crystal; symmetry; functional; result; experiment
MnFeF5; Cc; r2SCAN+U; "largest atomic moment 4.10 μB; magnetisation 0.00 T; lead of parallel spins over the best other order -73 meV per magnetic atom"; -
YCoGa; Pnma; r2SCAN; "largest atomic moment 1.48 μB; magnetisation 0.00 T; size of the spin polarisation at Fermi level 0.0 %; lead of parallel spins over the best other order -90 meV per magnetic atom"; -
Ta4Co3B2; Cmmm; PBE; "largest atomic moment 0.67 μB; magnetisation 0.00 T; size of the spin polarisation at Fermi level 0.0 %; lead of parallel spins over the best other order -5 meV per magnetic atom"; -
LiBi2FeS5; C2/m; r2SCAN; "largest atomic moment 3.76 μB; magnetisation 0.00 T; lead of parallel spins over the best other order -79 meV per magnetic atom"; -
LiMnTaO4; Imma; r2SCAN+U; "largest atomic moment 4.01 μB; magnetisation 0.00 T; lead of parallel spins over the best other order -12 meV per magnetic atom"; -
RbMnTi2O6; C2/m; r2SCAN+U+rVV10; "largest atomic moment 3.27 μB; magnetisation 0.00 T; lead of parallel spins over the best other order -26 meV per magnetic atom"; -
Mn2BeB5; Cm; r2SCAN; "largest atomic moment 0.91 μB; magnetisation 0.00 T; size of the spin polarisation at Fermi level 0.0 %; lead of parallel spins over the best other order -58 meV per magnetic atom"; -
LiMnPdGe; F-43m; r2SCAN; "largest atomic moment 4.02 μB; magnetisation 0.86 T; size of the spin polarisation at Fermi level 36 %; lead of parallel spins over the best other order 63.2 meV per magnetic atom"; -
LiMnSe2; R3m; r2SCAN; "largest atomic moment 3.87 μB; magnetisation 0.49 T; size of the spin polarisation at Fermi level 100 %; lead of parallel spins over the best other order 40 meV per magnetic atom"; -
NiCrO(AsO4); C2/c; r2SCAN+U; "largest atomic moment 2.44 μB; magnetisation 0.13 T; lead of parallel spins over the best other order -14 meV per magnetic atom"; -
Fe5O8; C2/m; r2SCAN; "largest atomic moment 3.72 μB; magnetisation 0.00 T; lead of parallel spins over the best other order -314.3 meV per magnetic atom"; -
FeVO4; I41md; r2SCAN+U; "largest atomic moment 3.93 μB; magnetisation 0.00 T; lead of parallel spins over the best other order -71.2 meV per magnetic atom"; FeVO4 (P-1): ordered moment = 4.51 μB (for Fe, the largest of three sites, along the ellipse's major axis, at 2 K, by neutron diffraction)
KPbNbTcO6; P4/nmm; r2SCAN+rVV10; "largest atomic moment 1.55 μB; magnetisation 0.00 T; lead of parallel spins over the best other order -133 meV per magnetic atom"; -
Mn4Si; R-3m; r2SCAN; "largest atomic moment 3.61 μB; magnetisation 0.00 T; size of the spin polarisation at Fermi level 0.0 %; lead of parallel spins over the best other order -174 meV per magnetic atom"; -
TiFeSb; P4/nmm; r2SCAN+rVV10; "largest atomic moment 2.37 μB; magnetisation 0.27 T; size of the spin polarisation at Fermi level 48 %"; -
Na4FeO5; P4/n; r2SCAN+U; "largest atomic moment 2.43 μB; magnetisation 0.00 T; lead of parallel spins over the best other order -6 meV per magnetic atom"; -